DFT (r2SCAN) predicts that CoRh3Bi4P4 in P1 has a N(E) within ~0.4 eV of EF of 0.223 states/eV per atom.
DFT (PBEsol) predicts that CaTlO₆I in P312, #149 has a K0 of 89 GPa.
DFT (PBEsol) predicts that In₇N₂P₅ in I4̄m2, #119 has a mean atomic volume of 22.2 A^3/atom.
r²SCAN-L predicts that BeHg₃Se₃Te in Amm2, #38 has a mean atomic volume of 28.1 A^3/atom.
hybrid DFT (HSE06) predicts that BaMg₂Au₂ in I4/mmm, #139 (-0.75% uniaxial strain along [001]) has a N(E) within ~0.2 eV of EF of 0.380 states/eV per atom.
DFT (PBEsol) predicts that calcium cyanamide (CaCN₂) in P6₃/mmc, #194 has a K0 of 75 GPa.
r²SCAN+D3(BJ) predicts that WNb₂S₄Se₂ in P3m1, #156 has a lattice parameter a of 3.321 Å, a lattice parameter c of 19.14 Å, a mass per unit volume of 5.957 g/cc, a mean nearest-neighbour (NN) spacing of 2.489 Å, a distance from tungsten to the closest atom in its first coordination shell of 2.534 Å and a distance from W to its farthest first-shell neighbor of 2.534 Å.
SCAN gives GeTiO₃ in P4mm, #99 (at 12 GPa) a mean atomic volume of 11.1 A^3/atom.
MACE-MPA-0 (machine-learned potential) predicts that NaBiPb2O6 in P4mm has a wavenumber of the lowest-lying optical phonon at the Brillouin zone centre (negative if imaginary) of -89.07 cm⁻¹.
DFT (PBEsol) gives TiRuBi₂O₈ in Amm2, #38 a N(E) within ~0.4 eV of EF of 0.383 states/eV per atom.
DFT-LDA gives KCs₃I₄ in Cmmm, #65 a wavenumber of the lowest-lying optical phonon at the Brillouin zone centre (negative if imaginary) of 16.40 cm⁻¹.
PET-OMat-S (machine-learned potential) predicts that PdIn₅ in P4/mmm, #123 has a K0 of 32 GPa.
hybrid DFT (HSE06) gives LaLu₂TaO₇ in Cmcm, #63 (+1.5% biaxial strain in the (001) plane) a photon energy at which the absorption coefficient reaches 10 μm⁻¹ of 5.820 eV, a R at 589 nm of 11.79 %, a refractive index n (λ = 589 nm) of 2.046, a k (589 nm) of 0.000, a refractive index n (λ = 193 nm) of 2.776 and a k (193 nm) of 0.653.
DFT (PBEsol) predicts that SrBiFeNbO6 in R3 (-2.25% biaxial strain in the (0001) plane, other dimensions held) has a calculated band gap Eg of 0.00 eV.
mBEEF predicts that Sn₂TiSSe₅ in P3m1, #156 (remark: doubtful: it includes the strain energy of another functional's geometry) has a heat of formation of -0.60 eV per atom.
PBEsol+DMFT gives nickel disulfide (NiS₂) in P6₃mc, #186 (-3.6% uniaxial strain along [11-20]) a maximum PM-phase persistent d-shell moment of 0.045 Bohr magnetons, a maximum instantaneous local moment of a d shell of 1.110 Bohr magnetons and a quasiparticle mass renormalization of 1.096.
HSE06+D3 gives C₆H₁₄S₅ in C2, #5 (at 3 GPa) a calculated lowest direct bandgap of 4.947 eV and a hole effective mass mh* harmonically averaged over directions of 1.412 m₀.
hybrid DFT (HSE06) gives ThCr2Si2-type LaCo₂Si₂ in I4/mmm, #139 a calculated band gap Eg of 0.00 eV.
PBEsol+SOC gives Fe₅Al₃ in Im3̄m, #229 (+2% biaxial strain in the (001) plane) a magnetization M of 0.57 μ_B/atom.
DFT (PBEsol) predicts that FeCoPt2Ni2 in P-6m2 has a magnetization M of 1.14 μ_B/atom.
DFT (r2SCAN) predicts that TaNb₆WC₄ in P3m1, #156 (at 4 GPa) has a lattice parameter a of 3.105 Å, a lattice parameter c of 19.60 Å, a mass per unit volume of 9.844 g/cc, a mean nearest-neighbour (NN) spacing of 2.173 Å, a distance from tantalum to the closest atom in its first coordination shell of 2.175 Å and a distance from Ta to its farthest first-shell neighbor of 2.175 Å.
DFT (PBEsol) gives RuCu₁₁ in C2/m, #12 a mean atomic volume of 11.5 A^3/atom.
In experiments on LaZrNO2 (Pnma), the band gap is 2.8 eV. HSE06@PBE gives LaZrNO2 in Pmma a calculated band gap Eg of 2.54 eV.
DFT (r2SCAN) gives Zr₈Mo in I4/mmm, #139 a mean atomic volume of 22.2 A^3/atom.
HISS gives sodium hexafluoroiridate(IV) (Na₂IrF₆) in P3̄1m, #162 a calculated band gap Eg of 3.28 eV.
hybrid DFT (HSE06) gives Lu₄CGa₂ in I4/mmm, #139 an elastic modulus C33 of 112.3 GPa, an elastic modulus C44 of 8.62 GPa and a Poisson's ratio νH in the Hill approximation of 0.335.
CHGNet 0.3.0 (machine-learned potential) gives Ba₂IrPtO₆ in Fm3̄m, #225 (remark: without LO-TO splitting) a highest phonon wavenumber at q = 0 (without LO–TO splitting) of 525 cm⁻¹.
DFT (PBEsol) predicts that OsTlBr₆ in R3̄m, #166 (on the lattice of OsTlCl6) has a magnetization M of 0.00 μ_B/atom.
DFT (PBEsol) gives MnCo₂Zn₃ in Cmmm, #65 (+0.5% biaxial strain in the (001) plane) a magnetization M of 0.88 μ_B/atom.
DFT (PBEsol) predicts that SrPdSb in P6₃/mmc, #194 has a mean atomic volume of 26.5 A^3/atom.
DFT-LDA predicts that Ta5S8 in C2/m (+2.4% biaxial strain in the (100) plane) has a calculated band gap Eg of 0.00 eV.
hybrid DFT (HSE06) gives C₃N in Cmmm, #65 a calculated band gap Eg of 0.00 eV.